{"compound": "cubic platinum diarsenide (PtAs2)", "space_group": "No. 205", "method": "PBE", "elastic constant C33 [GPa]": 291, "elastic constant C44 [GPa]": 67.6, "elastic constant C66 [GPa]": 67.6}
{"compound": "ceria (CeO2)", "space_group": "No. 225", "expt.": "C44 60 GPa (Brillouin scattering)", "method": "rev-vdW-DF2", "elastic constant C33 [GPa]": 339, "elastic constant C44 [GPa]": 56.1, "elastic constant C66 [GPa]": 56.1}
{"compound": "sphalerite-type cadmium selenide", "method": "LDA", "elastic constant C33 [GPa]": 70.4, "elastic constant C44 [GPa]": 24.1, "elastic constant C66 [GPa]": 24.1}
{"compound": "MnP-type nickel monosilicide", "method": "r²SCAN", "elastic constant C33 [GPa]": 258, "elastic constant C44 [GPa]": 121, "elastic constant C66 [GPa]": 142}